Simulation summary

crystal & space group & system & method & remark & result & measured \\
\hline
PdTa$_2$Te$_3$Se$_3$ & - & isolated sheet & PBEsol & doubtful: it includes the strain energy of another functional's geometry & E$_f$ -0.5 eV per atom & - \\
orthorhombic calcium chloride & Pnnm & - & r²SCAN & - & E$_f$ -2.7 eV per atom & formation enthalpy = -795 kJ/mol (298.15 K) \\
RuRh5 & C2/m & (100) surface, 17.0 Å film & PBE & - & work function Φ 5.0 eV & - \\
LiC12 & P6/mmm & - & PET-MAD-S 1.6 (machine-learned potential) & doubtful: it includes the strain energy of another functional's geometry & E$_f$ -0.1 eV per atom & - \\
Ge$_9$Si & Cm & neutral silicon-on-germanium antisite (site 5 of 9), 30-atom simulation cell & LDA & - & mean outward relaxation of the nearest neighbours around the defect -0.037 Å; maximum host-atom displacement 0.039 Å & - \\
copper aluminum gallium oxide Cu$_2$AlGaO$_4$ & P-3m1 & substitutional mercury impurity at the copper site, 1/8 substitution & SevenNet-0 (machine-learned potential) & - & ΔE$_{sub}$ 1.2 eV & - \\
sodium bismuth hydride NaBiH$_6$ & R-3 & substitutional tin impurity at the bismuth site, 1/4 substitution & PBE & - & lattice parameter a 4.930 Å; ⟨d⟩ from the doped site to its 6 NNs 1.860 Å; ΔV/V (per-atom volumes) -5.262 % & - \\
TaW & Imma & (010) surface, 4.6 Å film & PBE & - & work function Φ 4.5 eV & - \\
yttrium aluminum arsenide Y$_2$Al$_3$As$_2$ & C2/m & - & PET-MAD-S 1.6 (machine-learned potential) & - & E$_f$ -0.8 eV per atom & - \\
magnesium cadmium zinc oxide Mg$_2$CdZn$_3$O$_6$ & Cm & - & r²SCAN & - & lattice parameter a 12.01 Å; unit cell dimension b 3.303 Å; length of lattice vector c 7.790 Å & - \\
K4AgAuAs2 & C2/m & - & PET-OMAD-S+D3(BJ) (machine-learned potential) & - & v$_t$ (polycrystal) 1.788 km/s; θ$_D$^el 198.6 K & - \\
BiSbNb$_2$Cl$_{16}$ & C2 & - & PBE+D3(BJ) & - & harmonic mean of the directional hole effective masses 1.926 m_0; mixing enthalpy with respect to P2 BiNbCl$_8$ and P2 SbNbCl$_8$ 0.054 meV per atom & - \\
α-gallium oxide & R-3c & (10-11) facet, 6.3 Å thick film & PBE & - & ionisation energy 7.6 eV & - \\
α-PbO2-type GeO2 & Pbcn & (010) surface, 13.5 Å film & PBEsol & - & ionisation energy 7.8 eV & - \\
LaLuTa2O8 & C2 & neutral Ta interstitial, 24-atom cell & PBEsol & - & total magnetic moment per cell 1 μB; highest spin moment of any atom 0.334 μB & - \\
Hg$_5$S$_3$Se$_2$ & R3m & (11-20) facet, 8.5 Å thick film & LDA & - & theoretical lowest direct band-gap energy E$_{dir}$ 0.773 eV & - \\
HfNbCrN3 & P3m1 & (11-20) surface, 9.5 Å film & PBE & doubtful & surface energy 2.1 J/m^2 & - \\
NiTi2 & Fm-3m & (111) surface, 16.9 Å film & PBEsol & doubtful: it includes the strain energy of another functional's geometry & surface energy 1.6 J/m^2 & - \\
3C-silicon carbide & F-43m & - & GFN1-xTB (tight binding) & - & highest zone-center phonon frequency of the computed cell 712.9 1/cm; ΔE$_{mix}$ vs. Fd-3m C and Fd-3m Si 27.55 meV per atom & - \\
Tl$_2$O (thallium(I) oxide) & R-3m & isolated sheet, layer count 2 & r²SCAN+rVV10 & doubtful & harmonic mean of the directional hole effective masses 0.512 m_0 & - \\
ScInGaN3 & P3m1 & - & RPBE & - & theoretical band gap 1.7 eV & - \\
NbH (niobium monohydride) & I4/mmm & - & r²SCAN & - & mean density of states in a window of roughly ±0.4 eV centred on E$_F$ 0.421 states/eV per atom & - \\
Zn$_2$SeTe & P3m1 & neutral zinc vacancy defect (next to 3 Se and 1 Te), 36 atoms per supercell, pure elements as reference & PBE & doubtful: it includes the strain energy of another functional's geometry & energy of formation 2.0 eV & - \\
rock-salt sodium bromide & - & (110) facet, 10.6 Å thick film & PBE & - & EA 2.4 eV & NaBr (Fm-3m): electron affinity = 0.4 eV (experimental parameter quoted from the review by Poole et al.) \\
SnO & - & sheet & PBEsol & - & EA 2.6 eV & - \\
orthorhombic silicon disulfide & - & substitutional phosphorus impurity at the sulfur site, 1/24 substitution & HSE06@PBE & - & theoretical energy gap between occupied and unoccupied states 1.693 eV; total magnetic moment per cell 1 μB; highest spin moment of any atom 0.261 μB & - \\
tantalum molybdenum nitride TaMoN$_2$ & P3 & substitutional tin impurity at the molybdenum site (site 2 of 3), 1/9 substitution & r²SCAN & - & ΔE$_{sub}$ 3.3 eV & - \\
NbAs$_2$ (niobium diarsenide) & C2/m & (100) facet, 12.2 Å thick film & PBEsol & - & work function Φ 4.7 eV & - \\
HfSSe & - & sheet & HSE06 & doubtful & EA 4.7 eV & - \\
SnGeSe2 & P21/m & sheet, 1 layer & rev-vdW-DF2 & - & average distance from each atom to its closest neighbor 2.633 Å; thickness d from the bottommost to the topmost atom 8.428 Å; lattice parameter a 4.056 Å; unit cell dimension b 4.443 Å & - \\
WSeTe & P6$_3$mc & isolated sheet, 1L & r²SCAN+rVV10 & doubtful & ionisation energy 4.8 eV & - \\
InAl$_2$N$_2$As & P3m1 & (11-20) facet, 5.2 Å thick film & r²SCAN+D3(BJ) & - & theoretical lowest direct band-gap energy E$_{dir}$ 0.711 eV & - \\